First-principles data

formula  symmetry  case  experimental value  theory  remark  result
LiF (100) surface  -  ligand transfer F* + Al(CH3)3 → CH3* + AlF(CH3)2, which hands CH3 to a top Li atom (originally bonded to 5 F), 1.18 nm² surface cell  -  r2SCAN+rVV10  not checked against measurements  adsorption energy before reaction (negative if bound) -1.23 eV
isolated Ti adatom on an unsupported InSe monolayer  -  -  -  hybrid DFT (HSE06)  such values missed their lab check  transition level above valence band (+2/+1) 0.60 eV; transition level below conduction band (+2/+1) 1.67 eV; transition level relative to the vacuum level (+2/+1) -5.84 eV; transition level above valence band (+1/0) 1.47 eV; transition level below conduction band (+1/0) 0.79 eV; transition level relative to the vacuum level (+1/0) -4.96 eV
scandium-doped R3m InGaZnO4 with a dopant concentration of 3.1×10²¹ cm⁻³ (25% of the zinc sites)  -  non-SOC calculation, crystal with distinct Ga and Zn layers, ordered array of charge-neutral dopants, undoped lattice constants from r2SCAN  -  HSE06 on r2SCAN geometries  not checked against measurements  Fermi level above the conduction band edge 2.052 eV
Ru(10-11) with adsorbed cyclo-C(CHCH3)CHCH(O)CHCH  -  -  -  RPBE//rev-vdW-DF2  the same calculation in rev-vdW-DF2 missed its lab check  formation energy (against CH4(g), H2O(g) and H2(g)) 8.08 eV
zinc blende AlN with Sc on 41.7% of the cation sites  -  stress-free, one quasi-random Al28Sc20N48 cell  -  r2SCAN+rVV10  -  mean Bader charge of Al 2.48 e; mean Bader charge of Sc 1.86 e; mean Bader charge of N -2.22 e
surface dissociation step CH3CHCH* + * → CH3CHC* + H* on Al/Co-terminated CoAl(110)  -  -  -  RPBE//rev-vdW-DF2  -  activation barrier from the adsorbed reactant 0.31 eV
diamond-cubic Ge  Fd-3m, no. 227  N-Si pair (N_Ge–Si_Ge), N↑ − N↓ equivalent to 1 μB at q = 0 and 0 μB at q = -1  -  DFT (r2SCAN)  such barriers missed their lab check, and real ones can be far lower  classical capture barrier from the configuration-coordinate curves (hole capture at charge -1) 0.02 eV
amorphous SiO2 with 4.1×10¹⁴ OH/cm²  -  reaction O-H* + RuO4 → O-RuO3(OH)* at a full inhibitor layer of (dimethylamino)trimethylsilane (bound by SiMe3(NMe2) + H* → SiC3H9* + C2H7N; 2.8 per nm²), less one molecule per cell,, 1.45 nm² supercell  -  r2SCAN+rVV10  one patch of a glass that a learned potential made; the slab has a lower form  Bader charge of the reacting H atom at the transition state 0.66 e; Bader charge of the reacting Ru atom at the transition state 2.44 e
the gas-phase dissociative ionization e⁻ + SiF(OH) → SiF⁺ + OH + 2 e⁻  -  -  -  r2SCAN-D4//ωB97X-D3(BJ)  not checked against measurements  thermochemical threshold energy at 0 K 12.92 eV
the gas-phase dissociation Ge(NCO)4⁺ → Ge(NCO)3⁺ + NCO  -  -  -  ωB97M-V//ωB97X-D3(BJ)  not checked against measurements  dissociation energy at 0 K 1.23 eV
bare W(110)  -  Cl atom (in Cl2HSi; bonded to Si) of reacted SiHCl3 (split into Cl2HSi (on W) and Cl (on W)), coverage 0.88 per nm²  -  r2SCAN ΔSCF on r2SCAN+rVV10 geometries  its lab check passed, but had no case like this; other products may be lower  core-level Cl 2p3/2 binding energy (from the Fermi level, calibrated to one measured line) 199.01 eV
solution reaction HF + Si(OH)3(OB(OH)2) → BF(OH)2 + Si(OH)4 (solvent: water)  -  solutes in molecular (undissociated) form, 1 M in pure water, implicit solvation only  -  PBE0-D3(BJ)/SMD//B3LYP-D4  ωB97M-V favors borates' fluorination far too much, to judge by measurements; the continuum hydrates HF too weakly  Gibbs energy of reaction at 25 °C -24.6 kJ/mol
wurtzite Al0.75Sc0.25N:Zr with 6.25% cation-site substitution and 2.08% of cation sites vacant for charge compensation  -  (0001) film, in-plane biaxial strain 0%, a single quasi-random Al32Sc12Zr3N48 configuration  -  r2SCAN+rVV10  -  volume per cation site 22.92 Å³; c/a ratio 1.506; mean internal parameter u 0.4037; mean in-plane stress (positive if tensile) 0.0 GPa
gaseous IrMeCl  -  name: chloro(methyl)iridium  -  PBE0-D3(BJ)//ωB97X-D3(BJ)  a ground state's spin is unsure  electronic energy of the quartet relative to the doublet 0.12 eV
perovskite-phase PbSnO3  -  SG R3c, σ_ij = 0, pseudocubic a ≤ b ≤ c  -  r2SCAN+rVV10  not checked against measurements  mean bond angle at the anions that join octahedra 161.5 degrees; largest deviation of a cell angle from 90° 0.2 degrees
Al(CH3)ClI(ads) → Al(CH3)Cl(ads) + I(ads) on Al-terminated θ-phase CuAl2(001)  -  -  -  harmonic transition-state theory on optB88-vdW//rev-vdW-DF2  the same calculation in rev-vdW-DF2 missed its lab check on barriers  log10 of the forward rate constant in s⁻¹ (200 °C) 10.8; log10 of the forward rate constant in s⁻¹ (300 °C) 11.1; log10 of the forward rate constant in s⁻¹ (400 °C) 11.4; log10 of the backward rate constant in s⁻¹ (300 °C, per site at unit coverages) 11.5; log10 of the reaction probability per collision from the gas (300 °C) 0.0
180° domain wall on the (10-10) plane in wurtzite Al0.926Sc0.037Y0.037N  -  zigzag IDB* wall, 1 random configuration, cell size 216 sites  -  PBEsol on r2SCAN+rVV10 geometries  not checked against measurements  wall energy 213 mJ/m²; mean barrier for the wall to move one step, held flat 478 mJ/m²
vacant O site in amorphous In–Ga oxide (In:Ga = 2:1)  -  Δμ = 0 relative to ½O2, E_F = CBM, sample 8 with 180 atoms  -  HISS  a learned potential made the glass; not checked against measurements  formation energy at the most stable site (charge +2) 1.66 eV; formation energy at the most stable site (charge 0) 2.61 eV
pristine CoSi2(111) terminated by a complete Si–Co–Si triple layer  -  surface Co atom (bonded to 7 Si, and to Si of the adsorbate; 0.5 Å below the adsorbate-free surface's top heavy atom) beside reacted SiH3(NMe2) (split into C2H8NSi (on Co and Si) and H (on Co and Si)), coverage = 0.91/nm2  -  RPBE ΔSCF on r2SCAN+rVV10 geometries  its lab check passed, but had no case like this; its calibration, in a metal, may not carry over; other products may be lower  core-level Co 2p3/2 binding energy (from the Fermi level, calibrated to one measured line) 778.80 eV
Rh6Sn4B  P6_3/mmc, no. 194  -  a = 5.6, c = 13.675 Å (diffraction)  DFT (r2SCAN)  -  lattice constant a 5.614 Å; lattice constant c 13.755 Å
the gas-phase dissociative ionization e⁻ + HfOF2 → HfF2⁺ + O + 2 e⁻  -  -  -  r2SCAN-D4//ωB97X-D3(BJ)  not checked against measurements  thermochemical threshold energy at 0 K 14.59 eV
single Ti adatom on monolayer WSe2  -  unreacted on the surface  -  r2SCAN+rVV10  this method missed its lab check  binding energy against the free atom (positive if bound) 1.54 eV
bare a-InGaZnO4 surface  -  Si atom (in SiH3; bonded to 3 H, and to O of the surface) of reacted SiH4 (split into SiH3 (on O) and H (on Ga)), coverage = 0.86/nm2  -  r2SCAN on r2SCAN+rVV10 geometries  one small patch, and a learned potential made the glass; other products may be lower  Bader charge of Si (ground state) 2.78 e; Bader charge of Si (with the core hole, counting its charge) 2.15 e; adsorbate's gain of Bader electrons with the core hole (which overstates the charge transfer) 0.30
aqueous cleavage of the Si-O bond of Si(OH)3-OSiH3 (a cluster model of SiO2) by water (helped by NH4⁺)  -  with 3 extra explicit water molecules and 1 M etchant, via an associative route  -  ωB97M-V/SMD//B3LYP-D4  this method missed its lab check  Gibbs energy barrier at 25 °C (largest rise from the reactants or any minimum reached first) 86.5 kJ/mol; log10 of the Eyring rate per bond in s⁻¹ (25 °C, 1 mol/L of etchant) -2.4; log10 of the second-order Eyring rate constant per bond in L mol⁻¹ s⁻¹ (25 °C, dilute limit) -2.4
gaseous HfF(NMe2)  -  name: (dimethylamido)fluorohafnium  -  binary-encounter-Bethe (BEB) theory on Hartree-Fock orbitals with an ωB97M-V threshold  not checked against measurements; Hartree-Fock's electronic state may differ from DFT's  total electron-impact ionization cross section at 50 eV 12.6 Å²; total electron-impact ionization cross section at 70 eV 13.2 Å²; total electron-impact ionization cross section at 100 eV 12.9 Å²; total electron-impact ionization cross section at 200 eV 10.3 Å²; total electron-impact ionization cross section at 500 eV 6.14 Å²; total electron-impact ionization cross section at 1000 eV 3.75 Å²
unpassivated, adsorbate-free Si(001) surface, 2×1  -  reaction Si2H6(g) → Si2H5* + H* (dissociative adsorption) at neighbouring atoms of two dimers in one row (bare Ge and bare Ge), 2.36 nm² surface cell  -  r2SCAN+rVV10  a state with two lone dangling bonds may have a lower, spin-polarized form  zero-point correction to the reaction energy (from the separated reactants to the product) 0.02 eV
sapphire (Al2O3)  -  Sb atom occupying an Al lattice site (Sb_Al), N↑ − N↓ equivalent to 1 μB at q = -1 and 0 μB at q = -2  -  hybrid DFT (HSE06)  such energies were too low in their lab check  vertical photoionization energy (electron release from charge -2) 2.74 eV; vertical emission energy if radiative (hole capture at charge -2) 5.38 eV
D022 Al3Ti(112) with one adsorbed F atom per cell  -  surface unit cell of area 110 Å²  -  DFT (r2SCAN)  -  mean Al-F bond length between added atoms and the substrate 1.87 Å; mean Ti-F bond length between added atoms and the substrate 2.01 Å
gaseous IrCp⁻  -  quartet, anion of: (cyclopentadienyl)iridium  -  ωB97X-D3(BJ)  -  Hirshfeld charge on the Ir atom -0.45 e; Hirshfeld charge on the cyclopentadienyl ligand -0.55 e; Hirshfeld spin population on the Ir atom 2.54; Hirshfeld spin population on the cyclopentadienyl ligand 0.47
BaTiO3  P4mm, no. 99  tetragonal perovskite structure, in tension along [001], other stresses relaxed  -  DFT (r2SCAN)  in r2SCAN the structure is unstable, or nearly so, even before it's strained; the structure may change to another form before the highest stress; on a coarse k-mesh that may miss the band edges  band gap (at r2SCAN's highest stress) 1.62 eV
(0001) face of bare cobalt  -  ordered monolayer of the sulfonic acid C8H18O3S (R-SO3H → RSO3* + ½ H2, R = octyl), 4.76 molecules/nm², 1 per cell  -  rev-vdW-DF2  this kind of calculation missed its lab check; such tilts were far too large  tilt of the tails from the surface normal 35 degrees
electron-impact ion-pair formation from gas-phase SbCl2(NCO) giving SbCl(NCO)⁺ and Cl⁻  -  -  -  ωB97M-V//ωB97X-D3(BJ)  not checked against measurements  thermochemical threshold energy at 0 K 7.94 eV